DFT results

- monoclinic PbSi2Ge3 in Cm, constrained to the SnSi2Ge3 lattice: DFT-PBEsol average nearest-neighbor distance 2.418 Å, average distance from the Pb site to its 4 nearest neighbors 2.626 Å
- orthorhombic TaNbO5 in Immm, at 1.5 GPa: DFT-HSE06 calculated bandgap 3.20 eV
- trigonal HfZrVSe6 in P3m1: BLYP magnetic moment 0.21 μB per atom
- rhombohedral Sc5Al3N8 in R-3m, under uniaxial strain of -4.5% in the [1-100] direction: DFT-r2SCAN strain-induced change in total energy 28.86 meV per atom, σ (uniaxial, tension positive) -20.31 GPa
- monoclinic Y2TaSbO8 in Cm: optB88-vdW (remark: doubtful) hole eff. mass (directional harmonic avg.) 2.101 mₑ
- trigonal Hg2MgZnS4 in P3m1, 10% unlike-species pairs, P3m1 ordering: PET-MAD-S 1.6+D3(BJ) (machine-learned potential) E_form -0.80 eV/atom
- FeAu2SiS4, freestanding sheet: DFT-PBE maximum atom-resolved spin moment 3.106 Bohr magnetons
- rhombohedral PbMgS2 in R3m, at 2 GPa: DFT (LDA) ΔV/V -4.122 %
- tetragonal In5Te3S2 in I4/mmm, under uniaxial strain of -4.5% in the [100] direction, other dimensions fixed: PBE+D4 electronic DOS in a window of about ±0.2 eV centered on the Fermi energy 0.385 states/eV per atom
- orthorhombic Sb2WO6 in Aea2, (010)-plane biaxial strain: +2%, cell clamped out of plane: DFT-PBEsol calculated bandgap 1.36 eV; vs experiment: Sb2WO6 (P-1): band gap = 2.42 eV (nanostructure, UV-vis absorption edge of a suspension)
- monoclinic Ti6CN5 in C2/m: MACE-MPA-0 (machine-learned potential) bulk modulus B0 266 GPa
- MgFeO2 in R-3m, +3% uniaxial strain along [1-100]: DFT-PBE volume 9.9 A^3/atom
- tetragonal Al2GaBAs4 in P-42m, (001) biaxial strain, ε = +2.4%: HSE06@PBE calculated direct gap Eg,dir 1.254 eV
- TlSe-type InGaSe2: rev-vdW-DF2 E_form -0.50 eV/atom
- forsterite (magnesium orthosilicate), at 3 GPa: HSE06@PBE calculated bandgap 6.80 eV; vs experiment: Mg2SiO4 (forsterite, Pnma) at ambient pressure: band gap = 8.7 eV (300 K, normal-incidence specular reflectance)
- tetragonal Pt3Ni3GeSi2 in I-4m2: PET-OMat-S (machine-learned potential) frequency of the lowest Γ-point optical mode (negative values denote imaginary frequencies) 61.72 cm-1